Calculated properties

According to HSE06, the (10-11) surface of CaTiO3 (space group R-3) (17.4 Å film) has a theoretical band gap of 5.01 eV. In experiments on bulk CaTiO3 (Pnma), the band gap is 3.51 eV (powder, 295 K, UV-vis).
At the HSE06 level, a (010)-oriented surface of monoclinic CuCdGaS3 (space group Cm) (thickness t = 5.7 Å) shows a nearest-neighbor distance averaged over all atoms of 2.281 Å, a film thickness (nucleus to nucleus) of 4.298 Å and a smallest interatomic separation of 2.178 Å.
At the HSE06 level, Cd substituting for Zn in TiZnIn2 (space group P4/mmm) (1 in 8) shows a substitution energy of 0.28 eV.
At the HSE06 level, a neutral vanadium-on-Cr antisite in orthorhombic V5Cr (space group Cmmm) (24-atom simulation cell, Cr-rich chemical potentials) (remark: doubtful: it includes the strain energy of another functional's geometry) shows a formation enthalpy of -0.92 eV.
According to r2SCAN, YPt4Ge (space group Pmma) has a formation energy from the elements of -0.80 eV/atom.
At the r2SCAN level, a Mg_Ni center in ε-nickel nitride (1 out of 18) shows a density of states N(E) averaged over approximately E_F ± 0.4 eV of 0.550 states/eV per atom.
At the r2SCAN level, ZrSc2Pt3Zn3 (space group Amm2) shows a polycrystalline shear wave velocity of 1.730 km/s and a Θ_D (elastic) of 225.4 K.
According to BEEF-vdW, a Br_S center in orthorhombic Pd3S (space group Cmcm) (1 out of 8) (remark: doubtful: it includes the strain energy of another functional's geometry) has a substitution energy of 1.57 eV.
According to PBEsol, a (110)-oriented surface of tetragonal SnTe3 (space group P4/mmm) (thickness t = 18.9 Å) (remark: doubtful) has a work function Φ of 4.39 eV.
At the PBEsol level, the (11-20) surface of NaNdSe2 (space group R-3m) (8.4 Å film) shows an E_vac − E_VBM of 4.24 eV.
According to r2SCAN, LiSbF6 (space group R-3) has a formation energy from the elements of -2.74 eV/atom.
At the optB88-vdW level, a neutral H_i center in tetragonal ScRhIn5 (space group P4/mmm) (pure-element reservoirs, 28-atom supercell) (remark: doubtful: it includes the strain energy of another functional's geometry) shows a formation enthalpy of 0.67 eV.